DFT results

CuPN2 [I-42d] by DFT (PBEsol) → mean atomic volume 9 A^3/atom
strontium cadmium oxide (SrCdO2) [P3_121, no. 152] by PBEsol0+SOC → mean atomic volume 17 A^3/atom
KHO [P2_1, no. 4] by r²SCAN-L → mean atomic volume 13 A^3/atom [measured: KHO (P21/c): volume 14.04 Å³/atom (diffraction)]
Hf-Pt compound Hf5Pt3 [P-4m2, no. 115], +3% [001] uniaxial strain by PET-MAD-S 1.6 (machine-learned potential) → mean atomic volume 19 A^3/atom
CaSc2O4 (calcium scandium oxide) [Fd-3m, no. 227] by rigid-ion Morse (force field) → mean atomic volume 14 A^3/atom [measured: CaSc2O4 (Pnma): volume 11.80 Å³/atom (diffraction)]
Co-Ni-Al compound Co2NiAl3 [P4/mmm, no. 123] by DFT-LDA → mean atomic volume 11 A^3/atom
alpha-gallia [R-3c, no. 167], -3.6% (10-10) biaxial strain by BLYP → mean atomic volume 10 A^3/atom [measured: unstrained Ga2O3 (C2/m): volume 10.44 Å³/atom (273 K, diffraction)]
rubidium silver rhodium hydride (Rb2AgRhH6) [P-3m1, no. 164], -4.5% (0001) biaxial strain by r²SCAN+D3(BJ)-ATM → mean atomic volume 15 A^3/atom
Pt-Ag-Zn compound PtAgZn2 [Fm-3m, no. 225] by PET-OMAD-S (machine-learned potential) → mean atomic volume 14 A^3/atom
MgCd2S2Se [Imm2] by DFT (r2SCAN) → mean atomic volume 26 A^3/atom
CsAsS2 [R-3m, no. 166] by DFT (r2SCAN) → mean atomic volume 26 A^3/atom
Ga2TeSH2 [P1, no. 1] by PET-OMat-S+D3(BJ) (machine-learned potential) → mean atomic volume 21 A^3/atom